DFT results

Calculations on pyrite-type FeTe2 [Pa-3] with GGA-PBE yield a cell volume per atom of 21 Å³ per atom. In the lab, FeTe2 (Pnnm) shows a volume of 21.44 Å³/atom (diffraction).
Calculations on a (001)-oriented surface of Ag (t_film = 12.2 Å) with GGA-PBEsol yield a workfunction of 4.4 eV. Measurements on it find a work function of 4.64 eV (fcc, single crystal, (001) face).
With DFT-LDA, we obtain for HfZrTaSe6 [P312] a density of electronic states g(E) within roughly 0.2 eV on either side of the Fermi level of 0.379 states/eV per atom.
With r²SCAN, we obtain for In2AlP2Sb [P-3m1] a density of electronic states g(E) within roughly 0.4 eV on either side of the Fermi level of 0.329 states/eV per atom.
Calculations on Hf2TiCo3Ge2Si [Pm] with GGA-PBEsol (remark: doubtful) yield a maximum spin magnetic moment on a single atom of 0.147 Bohr magnetons.
Calculations on the (10-10) surface of wurtzite CdS [P63mc] (7.2 Å film) with PBE0@PBE yield a theoretical minimum direct band gap of 3.240 eV. Experiment gives bulk CdS (hexagonal, P63mc) a band gap of 2.42 eV.
With HSE, we obtain for a (10-10)-oriented surface of B4 MgO (t_film = 11.4 Å) an E_vac − E_CBM of 2.2 eV. When MgO (Fm-3m) is measured, the electron affinity is 1 eV.
With optB88-vdW, we obtain for a (100)-oriented surface of C49-TiSi2 (t_film = 3.5 Å) (remark: doubtful: it includes the strain energy of another functional's geometry) a specific surface energy of 2.2 J/m^2.